Simulation summary

Formula, Space group, System, Theory, Remark, Result, experimental value
r-BN, R3m, -, DD-RSH-CAM, -, calculated band gap 6.45 eV, "optical gap 5.95 eV (3-layer polytype, 8 K, micro-photoluminescence)"
Rb₂Ca₂SbBi, No. 99, -3% uniaxial deformation along [100], GGA-PBEsol, -, volume 39.9 Å³/atom, -
NbAu2, P6/mmm, at 8 GPa, GGA-PBEsol, -, lowest optical phonon at the zone centre (negative if imaginary) 58.77 cm⁻¹, -
cuprostibite (dicopper antimonide), -, -, HISS, -, calculated band gap 0.00 eV, "band gap 0 eV (a metal, no gap)"
Na2MnSnS4, I-4, +2% biaxial strain in the (001) plane, HSE, -, lattice constant a 6.502 Å; lattice constant c 9.798 Å; density 2.789 g/cm³; mean distance to the nearest neighbour 2.509 Å; shortest distance from Sn to its first shell of neighbours 2.399 Å; longest distance from Sn to its first shell of neighbours 2.399 Å, -
β-cristobalite silica, No. 122, -, PET-OMat-S+D3(BJ) (machine-learned potential), -, lowest optical phonon at the zone centre (negative if imaginary) 154.2 cm⁻¹, -
V₂YGe₂, No. 139, -, HSE, -, volume 17.1 Å³/atom, -
GaIn₂Sc₃N₆, No. 156, -, PET-OMat-S (machine-learned potential), -, energy of formation -0.89 eV/atom, -
Cu2Ga3, P-3m1, "+2.25% uniaxial strain along [0001], other dimensions held", r²SCAN, without LO-TO splitting, top optical phonon 205 cm-1, -
B4PAs2Sb, R3m, -, GGA-PBEsol, -, lowest optical phonon at the zone centre (negative if imaginary) 89.72 cm⁻¹; mean electronic relative permittivity 10.23; long-wavelength refractive index (mean over directions) 3.199, -
HfLi₂Sr₂Se₅, No. 12, ε_biax = -0.5% in the (001) plane, GGA-PBEsol, -, "energy relative to the unstrained cell 0.351 meV/atom; mean in-plane stress, positive in tension -0.480 GPa", -
vacancy-ordered double perovskite cesium zirconium bromide, No. 225, same cell size and shape as Rb₂ZrBr₆, r2SCAN+D3(BJ), -, lowest optical phonon at the zone centre (negative if imaginary) 40.28 cm⁻¹; mean electronic relative permittivity 3.550; long-wavelength refractive index (mean over directions) 1.884; birefringence (extraordinary less ordinary index) 0.000, -
PtCs₂F₄Cl₂, No. 139, -, GGA-PBEsol, -, elastic Debye temperature 137.2 K, -
Al₅Co₂Ru₃, No. 10, -, r2SCAN+rVV10, -, volume 12.5 Å³/atom, -
RbCsHCl, No. 160, ε_biax = +1.6% in the (0001) plane, GGA-PBEsol, without LO-TO splitting, top optical phonon 532 cm-1, -
GaPtYSc, No. 38, -, r²SCAN, -, volume 21.1 Å³/atom, -
Sn2SiGe3, Cm, -, r²SCAN, -, lowest optical phonon at the zone centre (negative if imaginary) 65.66 cm⁻¹, -
Ag₃Ni₅, No. 65, -, PBEsol+DMFT, -, largest lasting moment of a d shell in the paramagnet 0.453 μB; largest instantaneous moment of a d shell 1.023 μB; mass enhancement of the quasiparticles 3.045, -
InB₃SbAs₃, No. 6, -, optB88-vdW, doubtful: it includes the strain energy of another functional's geometry, energy of formation 0.25 eV/atom, -
HgInGaTe4, I-4, -, r²SCAN, -, mean electron mass 0.11 m_e, -
Mg2AlGaAs2O2, Pc, -, HSE, -, mean electron mass 0.22 m_e, -
YCaSbS, No. 160, -, LDA (VWN), -, density of states within about 0.2 eV of the Fermi level 0.107 states/eV per atom, -
SnCdRhRu, No. 216, -, GGA-PBEsol, -, elastic constant C44 97.43 GPa; Poisson's ratio (Hill average) 0.310; longitudinal speed of sound in a polycrystal 5.102 km/s; transverse speed of sound in a polycrystal 2.675 km/s; elastic Debye temperature 353.7 K, -
beta-MnNi, -, +4.5% uniaxial deformation along [111], AM05, without LO-TO splitting, top optical phonon 262 cm-1, -